{"compound": "rhombohedral Pb3Zn2S5", "space_group": "No. 166", "method": "rMS-RPBEl", "calculated band gap [eV]": 0.34}
{"compound": "wurtzite ZnSe", "system": "pressure: 4 GPa", "method": "mBJ", "calculated band gap [eV]": 3.11, "experimental value": "ZnSe (wurtzite, P63mc) at ambient pressure: band gap = 2.8 eV (0 K, direct)"}
{"compound": "trigonal CaMg2Bi2", "space_group": "No. 164", "system": "pressure: 0.5 GPa", "method": "DSH", "calculated band gap [eV]": 1.09}
{"compound": "trigonal ordered AlP0.5As0.5", "space_group": "No. 156", "system": "+3% strain along [0001], no Poisson relaxation", "method": "hybrid DFT (HSE06)", "calculated band gap [eV]": 2.28}
{"compound": "half-Heusler TaFeSb", "space_group": "No. 216", "system": "+2.4% biaxial (111) strain at constant perpendicular cell length", "method": "r2SCAN+rVV10", "calculated band gap [eV]": 1.04, "experimental value": "unstrained TaFeSb (F-43m): band gap = 0.53 eV (room-temperature FTIR reflectance)"}
{"compound": "tetragonal ordered In0.5Al0.5P", "space_group": "No. 115", "method": "hybrid DFT (HSE06)", "calculated band gap [eV]": 2.29, "experimental value": "In0.5Al0.5P (alloy, F-43m): smallest direct gap = 2.69 eV (film, 5 K)"}
{"compound": "rhombohedral ordered Sn0.5Ge0.25Si0.25", "space_group": "No. 160", "system": "biaxially strained by -3% in the (0001) plane", "method": "DFT (r2SCAN)", "calculated band gap [eV]": 0.17}
{"compound": "orthorhombic Ga2S2Se", "space_group": "No. 44", "method": "hybrid DFT (HSE06)", "calculated band gap [eV]": 1.70}
{"compound": "tetragonal AuIn4AlTe8", "space_group": "No. 111", "method": "AM05", "calculated band gap [eV]": 0.30}
{"compound": "HfWSe2Te2", "space_group": "P3m1", "system": "on the lattice of VWSe2Te2", "method": "SCAN", "calculated band gap [eV]": 0.00}
{"compound": "orthorhombic ZrRuAuZn", "space_group": "No. 47", "method": "DFT-PBEsol", "calculated band gap [eV]": 0.00}
{"compound": "cubic ZrRh3", "space_group": "No. 221", "system": "lattice fixed to that of TiRh3", "method": "vdW-DF3-opt2", "calculated band gap [eV]": 0.00}
{"compound": "orthorhombic Ni9FeSn2", "space_group": "No. 71", "method": "rVV10", "calculated band gap [eV]": 0.00}
{"compound": "trigonal ordered SnMoS0.5Se3.5", "space_group": "No. 156", "method": "r2SCAN+SOC", "calculated band gap [eV]": 0.00}
{"compound": "tetragonal Fe3AlSi2", "space_group": "No. 123", "method": "hybrid DFT (HSE06)", "calculated band gap [eV]": 0.00}
{"compound": "tetragonal MgC2", "space_group": "No. 136", "system": "+1% biaxial (001) strain at constant perpendicular cell length", "method": "hybrid DFT (HSE06)", "calculated band gap [eV]": 3.85}